Calculated properties

When BiSBr (P21/m) (-0.8% biaxial strain in the (100) plane) is calculated with HSE06+D3, the calculated E$_g$ (direct) is 2.646 eV, the E(ε) − E(0) is 0.493 meV/atom and the ⟨σ$_∥$⟩ (tension positive) is -0.301 GPa. When BiSBr (Pnma) is measured, the smallest direct gap is 2.25 eV (nanostructure, optical absorption). We ran DFT (r2SCAN) on rhombohedral ordered Hg$_{0.75}$Zn$_{0.25}$Se (R3m) (+2% biaxial strain in the (11-20) plane) and found that its lattice parameter a is 4.313 Å, its c-axis lattice parameter is 43.05 Å, its calculated density is 7.206 g/cm3, its mean distance to the closest neighbouring atom is 2.606 Å, its minimum first-shell coordination distance d$_{min}$ of Hg is 2.670 Å and its maximum distance from Hg to its first-shell neighbors is 2.685 Å. When rhombohedral ordered SnS$_{0.2}$Se$_{0.4}$Te$_{0.4}$ (R3m) is calculated with DFT (r2SCAN) (remark: doubtful: the cells may differ in a second way, such as a distortion that only some of them made, so their differences needn't come from the stated change), the calculated band gap is 0.26 eV. When monoclinic rhodium copper telluride (RhCuTe$_4$) (P2/m) (+1.6% uniaxial strain along [100], other dimensions held) is calculated with MS-B86bl, the N(E) within ~0.2 eV of E$_F$ is 0.323 states/eV per atom. We ran DFT-LDA on cubic F$_3$Sc and found that its atomic volume is 15.7 Å3/atom. When it is measured, the volume is 16.15 Å³/atom (300 K, diffraction). We ran DFT (r2SCAN) on B-O$_5$Ta$_2$ (-1.5% biaxial strain in the (001) plane, other dimensions held) and found that its lowest ω$_{opt}$(Γ) (< 0 if imaginary) is 84.02 cm^-1, its mean electronic dielectric constant ε$_∞$ is 5.160 and its long-wavelength index of refraction (isotropic average) is 2.272. In experiments on unstrained O5Ta2 (phase not stated), the electronic permittivity is 4.84 (from refractive index squared) and the refractive index is 2.24 (single crystal, at 514.5 nm). We ran hybrid DFT (HSE06) on orthorhombic Cd$_3$S$_2$Se (Immm) (at 1 GPa) and found that its calculated band gap is 0.70 eV. We ran DFT (PBEsol) on tetragonal cesium silver magnesium telluride (CsAgMgTe$_2$) (I$\bar{4}$m2) (+1.5% uniaxial strain along [100]) and found that its E(ε) − E(0) is 0.991 meV/atom and its uniaxial stress (tension positive) is 0.669 GPa. When tetragonal zinc selenide (ZnSe) (P4$_2$/mnm) is calculated with hybrid DFT (HSE06) (remark: doubtful: it includes the strain energy of another functional's geometry), the energy relative to zinc blende is 45.36 meV/atom. We ran HSE06+D3(BJ) on trigonal HfS$_2$Se$_4$Zr$_2$ (P3m1) (-0.75% biaxial strain in the (0001) plane) and found that its atomic volume is 22.7 Å3/atom. When BeZnSe2 (Pna21) (at 3 GPa) is calculated with DFT (PBEsol), the lowest ω$_{opt}$(Γ) (< 0 if imaginary) is 63.28 cm^-1, the mean electronic dielectric constant ε$_∞$ is 6.709 and the long-wavelength index of refraction (isotropic average) is 2.590. We ran DFT (PBEsol) on ReB2 (R-3m) (+1.6% biaxial strain in the (10-10) plane) and found that its N(E) within ~0.2 eV of E$_F$ is 0.291 states/eV per atom, its E(ε) − E(0) is 9.766 meV/atom and its ⟨σ$_∥$⟩ (tension positive) is 10.53 GPa. When rhombohedral Cd$_4$S$_6$SeZn$_3$ (R3m) (at 3 GPa) is calculated with MACE-MPA-0 (machine-learned potential), the lowest ω$_{opt}$(Γ) (< 0 if imaginary) is 20.52 cm^-1. When rhombohedral ordered In$_{0.4}$Al$_{0.6}$As (R$\bar{3}$m) is calculated with MACE-MPA-0 (machine-learned potential), the bulk modulus B$_0$ is 73 GPa. When ZnHg5Se4Te2 (P3m1) is calculated with DFT (r2SCAN), the formation energy from the elements is -0.28 eV/atom. We ran rev-vdW-DF2 on rhombohedral Cl$_2$HfTe (R3m) and found that its elastic stiffness coefficient c$_{13}$ is 41.71 GPa, its elastic stiffness coefficient c$_{33}$ is 94.18 GPa, its elastic stiffness coefficient c$_{44}$ is 34.74 GPa, its ν$_{VRH}$ is 0.368, its polycrystalline longitudinal sound velocity is 3.801 km/s and its shear sound speed (polycrystalline) is 1.739 km/s. When trigonal tantalum titanium molybdenum sulfide (TaTiMoS$_6$) (P3m1) is calculated with DFT (PBEsol), the N(E) within ~0.2 eV of E$_F$ is 0.426 states/eV per atom. We ran hybrid DFT (HSE06) on monoclinic ordered KLiTe$_{0.75}$Se$_{0.25}$ (Pm) and found that its calculated band gap is 3.25 eV. When orthorhombic ordered In$_{0.5}$Ga$_{0.5}$As$_{0.5}$Sb$_{0.5}$ (Pmm2) (-3% uniaxial strain along [100]) is calculated with DFT (r2SCAN), the lattice parameter a is 4.181 Å, the cell length b is 4.337 Å, the c-axis lattice parameter is 12.46 Å, the calculated density is 5.606 g/cm3, the mean distance to the closest neighbouring atom is 2.604 Å and the minimum first-shell coordination distance d$_{min}$ of Ga is 2.494 Å. When trigonal C$_4$HfMo$_2$Si (P3m1) is calculated with DFT (PBEsol) (remark: without LO-TO splitting), the highest optical phonon frequency at Γ is 756 cm^-1. When Mg2HgZnS4 (R3m) is calculated with OFR2, the atomic volume is 22.3 Å3/atom. When monoclinic VAu$_5$ intermetallic (P2/m) (+1.5% biaxial strain in the (001) plane) is calculated with HSEsol, the atomic volume is 17.0 Å3/atom. When Ti3Au (P4/mmm) (-1% biaxial strain in the (001) plane) is calculated with HSE12s, the calculated band gap is 0.00 eV. In experiments on unstrained Ti3Au (A15, Pm-3n), the band gap is 0 eV (a metal, no gap). When tetragonal copper titanium telluride (Cu$_4$TiTe$_4$) (I$\bar{4}$2m) is calculated with DFT (r2SCAN), the atomic volume is 23.8 Å3/atom.